Simulation summary

Na2IrO3 (C2/m), +2.25% uniaxial strain along [100]
functional: DFT-PBE
density of states within about 0.4 eV of the Fermi level: 0.467 states/eV per atom
spin polarisation near the Fermi level: -41.31 %
largest spin moment on one atom: 0.606 μB
energy relative to the unstrained cell: 2.437 meV/atom
uniaxial stress, positive in tension: 3.323 GPa
measured: Na2IrO3 (C2/m): ordered moment = 0.22 μB (for Ir, at a low temperature, by neutron diffraction, on a single crystal)

ScIn2GaO6 (R3)
functional: MACE-MPA-0+D3(BJ) (machine-learned potential)
elastic constant C44: 67.76 GPa
Poisson's ratio (Hill average): 0.317
longitudinal speed of sound in a polycrystal: 6.501 km/s
transverse speed of sound in a polycrystal: 3.365 km/s
elastic Debye temperature: 491.9 K

Pb2MoO5 (C2/m)
functional: PBE0@PBE
calculated smallest direct gap: 4.991 eV

Hf2N (P42/mnm), +2.4% biaxial strain in the (001) plane
functional: DFT-PBEsol
volume: 15.6 Å³ per atom

ZrW2Mo (P2/m), at 20 GPa
functional: DFT (LDA)
density of states within about 0.2 eV of the Fermi level: 0.659 states/eV per atom
mean Fermi velocity: 5.740 10⁵ m/s

ZrNbSi2 (Pmc21)
functional: PBE+rVV10L
density of states within about 0.2 eV of the Fermi level: 0.462 states/eV per atom

In2Ga2Se3Te (Fmm2)
functional: DFT-PBEsol
longest distance from Te to its first shell of neighbours: 2.638 Å

Ca3Hg2 (P4/mbm)
functional: DFT-PBE
energy of formation: -0.48 eV per atom
measured: formation enthalpy = -239 kJ/mol, or -0.496 eV/atom (298 K, Knudsen effusion mass spectrometry)

Hg3Zn2Se2Te3 (R3m)
functional: r2SCAN+D3(BJ)
remark: doubtful: it includes the strain energy of another functional's geometry
energy of formation: -0.32 eV per atom

Rb2ZnNiCl6 (P-3m1)
functional: SevenNet-l3i5 (machine-learned potential)
volume: 26.5 Å³ per atom

ordered WS1.5Se0.5 (Cm), +1% (100) biaxial strain
functional: PBE0
remark: doubtful: it includes the strain energy of another functional's geometry
energy relative to the unstrained cell: 2.641 meV/atom

WMoAl10 (P312)
functional: EAM (force field)
remark: without LO-TO splitting
top optical phonon: 280 cm⁻¹

BaTe2 (I4/mcm), +2% biaxial strain in the (001) plane, other dimensions held
functional: DFT-r2SCAN
remark: without LO-TO splitting
top optical phonon: 175 cm⁻¹

WMoS2Se2 (Pm), uniaxial strain ∥ [100]: +4.5%, transverse dimensions constant
functional: PBE+D3(BJ)
static permittivity: 13.8

Sc2Se3 (Pnma), +1% biaxial strain in the (100) plane
functional: revTPSS
calculated band gap: 0.34 eV
measured: unstrained Sc2Se3 (Fddd): band gap = 2.13 eV

BaMnSb2 (I4/mmm), -1.2% (001) biaxial strain
functional: DFT-PBE
remark: not the ground state
volume: 30.6 Å³ per atom
measured: unstrained BaMnSb2 (I4/mmm): volume = 31.22 Å³/atom (diffraction)